DFT results

BeZnTe2 in R3m / TM / cell volume per atom 24.9 Å³ per atom
aluminum arsenate in I-4, +2% isotropic strain within the (001) plane / MS-PBEl / cell volume per atom 17.5 Å³ per atom; vs experimental value: unstrained AlAsO4 (P3121): volume 13.68 Å³/atom (diffraction)
Cr2La2O3S2 in I4/mmm / DFT-r2SCAN (remark: not the ground state) / density of states within about 0.2 eV of the Fermi energy 0.261 states/eV per atom / near-E_F spin polarization 99.42 % / highest spin magnetic moment among all atomic sites 3.262 Bohr magnetons
Ge4Si3Ta in R3m / PET-OMAD-S (machine-learned potential) / elastic modulus C44 22.09 GPa / Voigt-Reuss-Hill Poisson ratio ν_VRH 0.339 / longitudinal sound velocity v_l (polycrystalline) 4.708 km s⁻¹ / aggregate shear-wave velocity V_S 2.325 km s⁻¹ / θ_D from the mean sound velocity 278.4 K
CGe2Si7 in R3m / DFT-HSE06 / calculated energy gap 0.00 eV
AsKNaRb in P63mc / DFT-r2SCAN / hole eff. mass (directional harmonic avg.) 0.954 m0
CdY2Ag in P4/mmm / DFT-r2SCAN / min. optical phonon freq. at Γ (imag. as negative) 77.82 cm^-1
HfAg3S4 in P-43m / HISS / cell volume per atom 29.4 Å³ per atom